First-principles data

rock salt rubidium bromide (Fm-3m, no. 225), -2% [001] uniaxial strain by HSE06@PBE => calculated E_g 5.47 eV [measured: unstrained RbBr (rocksalt, Fm-3m): band gap 7.4 eV]
L11 NiCu by WC (remark: doubtful) => electronic DOS in a window of about ±0.2 eV centered on the Fermi energy 0.815 states/eV per atom
TlSe-type KInS2 (I4/mcm, no. 140) by r²SCAN => static dielectric constant ε_0 8.4
W2MoO9 (Cmmm, no. 65), +2% isotropic strain within the (010) plane by GGA-PBE => largest W–ligand distance in the first coordination shell 1.950 Å, strain perpendicular to the (010) plane -0.622 %
zinc blende niobium mononitride by GGA-PBE => average volume per atom 13.5 Å³ per atom [measured: NbN (Fm-3m): volume 10.57 Å³/atom (diffraction)]
Mg2Cu3Au (R-3m, no. 166) by SevenNet-0 (machine-learned potential) => ΔH_f -0.25 eV per atom
ZrTaTi2Si4 (Cmmm, no. 65), +1% [100] uniaxial strain by GGA-PBEsol => electronic DOS in a window of about ±0.2 eV centered on the Fermi energy 0.575 states/eV per atom, strain energy 0.634 meV/atom, applied uniaxial stress (σ > 0 for tension) 1.535 GPa
BaFe2PbO6 (P4/mmm), -2.4% biaxial strain in the (001) plane by GGA-PBE => magnetic moment per atom 0.69 μ_B/atom